When Rb₂CdF₂Cl₂ in I4/mmm is calculated with vdW-DF3-opt2 (remark: without LO-TO splitting), the highest phonon wavenumber at q = 0 (without LO–TO splitting) is 317 cm⁻¹.
We ran GW (G0W0 from PBEsol) on Mg₂GeO₄ in Imma and found that its computed direct band gap is 5.689 eV. In the lab, Mg2GeO4 (spinel, Fd-3m) shows an optical gap of 5.1 eV (film, spectroscopic ellipsometry).
We ran r2SCAN meta-GGA on LiVN₂ in I4̄2d and found that its CBM effective mass is 0.63 m0.
We ran r2SCAN+D3(BJ) on Ba₂Sb₂O₅ in P2₁/c and found that its mean high-frequency relative permittivity is 4.569 and its n_avg (long-wavelength limit, mean over directions) is 2.137.
We ran r2SCAN+rVV10+SOC on MgSbO₂F in P2₁/m (uniaxial strain ∥ [001]: +1%) and found that its computed energy gap is 3.73 eV.
We ran r2SCAN+rVV10 on MnPt3O6 in Cmmm (remark: not the ground state) and found that its highest spin magnetic moment among all atomic sites is 4.384 μB.
When HgZn₃S₂Se₂ in Pm (uniaxial strain ∥ [100]: +3%) is calculated with MACE-MPA-0 (machine-learned potential), the strain energy per atom is 6.063 meV per atom and the axial stress under uniaxial loading (tensile positive) is 2.754 GPa.
We ran DFT (PBEsol) on TiAg2In4 in P4/mmm and found that its atomic volume is 20.6 Å³ per atom.
We ran DFT-LDA on rocksalt ZrN in Fm3̄m (uniaxial strain ∥ [111]: +1.5%) and found that its average DOS within approximately ±0.2 eV of the Fermi level is 0.315 states/eV per atom, its Fermi-surface average of v_F is 10.47 10⁵ m/s, its strain energy per atom is 2.692 meV per atom and its axial stress under uniaxial loading (tensile positive) is 5.043 GPa.
We ran r2SCAN+D4 on rocksalt BaO (-1.2% (001) biaxial strain) and found that its strain energy per atom is 3.296 meV per atom and its avg. in-plane stress (+ = tension) is -1.951 GPa.
When Mg5S3SeTe in Imm2 (+6.75% shear strain between [100] and [010]) is calculated with r2SCAN meta-GGA, the computed energy gap is 2.26 eV.
When Al4Sb3As in R-3m is calculated with DFT (PBEsol) (remark: without LO-TO splitting), the highest phonon wavenumber at q = 0 (without LO–TO splitting) is 278 cm⁻¹.
We ran DFT (PBEsol) on TiPtAl2 in P4/mmm (remark: without LO-TO splitting) and found that its highest phonon wavenumber at q = 0 (without LO–TO splitting) is 386 cm⁻¹.
When ScZr₂N₃ in P3̄m1 is calculated with PET-MAD-S 1.6 (machine-learned potential) (remark: without LO-TO splitting), the highest phonon wavenumber at q = 0 (without LO–TO splitting) is 538 cm⁻¹.
When NbMn4Mg in F-43m is calculated with HSE06 hybrid DFT, the average DOS within approximately ±0.2 eV of the Fermi level is 0.321 states/eV per atom, the spin polarization near the Fermi level is 66.64 % and the highest spin magnetic moment among all atomic sites is 4.089 μB.
We ran DFT (PBEsol) on SrCaNBr in R3m and found that its CBM effective mass is 0.54 m0.
When Ga₂Al₂N₃P in P3m1 (uniaxial strain ∥ [11̄00]: +1.6%) is calculated with HSE06 hybrid DFT, the average DOS within approximately ±0.2 eV of the Fermi level is 0.027 states/eV per atom.
We ran DFT-LDA on YNiHgSn₂ in I4̄m2 and found that its atomic volume is 21.0 Å³ per atom.
We ran DFT-LDA on CsMgCuSe₂ in Cmme and found that its computed direct band gap is 1.920 eV.
We ran HSE06+D3 on Mg₂Al₂S₃Te₂ in P3̄m1 (4.5 GPa) (remark: without LO-TO splitting) and found that its highest phonon wavenumber at q = 0 (without LO–TO splitting) is 606 cm⁻¹.
We ran DFT (PBEsol) on CuPt-ordered InAlP₂ in R3m (-1% (0001) biaxial strain) and found that its strain energy per atom is 2.327 meV per atom and its avg. in-plane stress (+ = tension) is -1.637 GPa.
We ran r2SCAN meta-GGA on CdHgZn₂Se₄ in R3m and found that its lowest ω_opt(Γ) (< 0 if imaginary) is 21.67 cm⁻¹.
When AlInGa₂O₆ in Cm is calculated with SCAN+rVV10, the atomic volume is 10.9 Å³ per atom.
We ran DD-r2SCANH on Rb3SbSe4 in I-43m and found that its computed energy gap is 3.46 eV.
We ran DFT (PBEsol) on Ca₄Se₃Te in I4/mmm and found that its lowest ω_opt(Γ) (< 0 if imaginary) is 68.79 cm⁻¹, its mean high-frequency relative permittivity is 6.116, its n_avg (long-wavelength limit, mean over directions) is 2.473 and its Δn (n_e − n_o) is -0.001.
When NaZnSeH in R-3m (-1.5% biaxial strain in the (11-20) plane) is calculated with r2SCAN+SOC, the atomic volume is 17.9 Å³ per atom.
We ran SCAN+rVV10 on ScFePt₂ in C2/m and found that its average DOS within approximately ±0.4 eV of the Fermi level is 0.493 states/eV per atom, its spin polarization near the Fermi level is -68.19 % and its highest spin magnetic moment among all atomic sites is 2.968 μB.
When Na₃GaP₂O₈ in C2/m is calculated with r2SCAN+D3(BJ)-ATM, the mean high-frequency relative permittivity is 2.625 and the n_avg (long-wavelength limit, mean over directions) is 1.620.
When Cd₃Hg₂Se₅ in R3m (+1% (101̄0) biaxial strain) is calculated with vdW-DF3-opt2, the lowest ω_opt(Γ) (< 0 if imaginary) is 16.75 cm⁻¹.
When Be₂Si₂BiSb₃ in C2 is calculated with DFT (PBEsol), the atomic volume is 24.8 Å³ per atom.
When Si5GeSn4 in I-4m2 (at 4 GPa) is calculated with SCAN, the atomic volume is 24.7 Å³ per atom.
We ran DFT (PBEsol) on SrHg in Pm-3m and found that its atomic volume is 30.2 Å³ per atom. When it is measured, the volume is 30.16 Å³/atom (diffraction).